RPBE run on zinc blende aluminum monophosphide in #216 finished: compression modulus = 79 GPa [lab value: bulk modulus 95 GPa]
DFT-PBE run on rock salt stannous sulfide finished: compression modulus = 55 GPa [lab value: SnS (Pnma): bulk modulus 36.6 GPa (synchrotron powder XRD under pressure)]
GFN1-xTB (tight binding) run on gallium monophosphide in #166 finished: compression modulus = 59 GPa [lab value: GaP (F-43m): bulk modulus 89.8 GPa (adiabatic, ultrasonic)]
PET-OMat-S (machine-learned potential) run on L12 PtNi3 in Pm-3m, on the lattice of PtCu3 finished: compression modulus = 148 GPa
MACE-MPA-0 (machine-learned potential) run on CoFeNi in #38 finished: compression modulus = 177 GPa [lab value: CoFeNi (alloy, Fm-3m): bulk modulus 177 GPa (from single-crystal sound velocities)]
r2SCAN+D3(BJ) run on AsI4Li in #12 finished: compression modulus = 16 GPa
DFT-PBEsol run on GaAs in P63/mmc finished: compression modulus = 78 GPa [lab value: GaAs (F-43m): bulk modulus 75.3 GPa (298 K, adiabatic)]
PET-OMAD-S (machine-learned potential) run on Al10NbTi in #148 finished: compression modulus = 94 GPa
MACE-MPA-0 (machine-learned potential) run on Nb3O8Zr in #65 finished: compression modulus = 216 GPa
PET-OMat-S (machine-learned potential) run on AlCu2Ru in #166 finished: compression modulus = 167 GPa
RPBE run on AuPt in #221 finished: compression modulus = 178 GPa
PET-OMat-S (machine-learned potential) run on CoGe4Ni2Pd in #6 finished: compression modulus = 138 GPa
PET-OMAD-S (machine-learned potential) run on CdZnTe2 in P3m1 finished: compression modulus = 43 GPa
PET-OMat-S (machine-learned potential) run on AlFeLa2O6 in #148 finished: compression modulus = 75 GPa
MACE-MPA-0 (machine-learned potential) run on As4Mg4RbY in #10 finished: compression modulus = 49 GPa
SevenNet-0 (machine-learned potential) run on BiO6Pb2V in #38 finished: compression modulus = 30 GPa